With HSE06, we obtain for Cs2DyLuS4 (#164) (remark: 4f levels left out) a theoretical bandgap energy of 3.03 eV.
With GW (G₀W₀@r2SCAN), we obtain for BaSnF4 (barium tetrafluorostannate) (#129) a theoretical bandgap energy of 5.83 eV.
With HSE06, we obtain for PbMnO3 (lead manganite) (#15) a theoretical bandgap energy of 2.20 eV.
With HSE06, we obtain for Rb2SiOSe2 (#12) a theoretical bandgap energy of 3.81 eV.
Calculations on MnV3O8 (C2) with r2SCAN+U yield a theoretical bandgap energy of 0.87 eV.
With HSE06, we obtain for La2CrO6 (C2/c) a theoretical bandgap energy of 3.30 eV. In the lab, La2CrO6 (C2/c) shows a band gap of 2.39 eV (powder, diffuse reflectance absorption edge).
With HSE06, we obtain for Li5PS4Cl2 (#38) a theoretical bandgap energy of 3.87 eV.
Calculations on Th(HSO4)2(SO4) (P-1) with HSE06 yield a theoretical bandgap energy of 6.89 eV.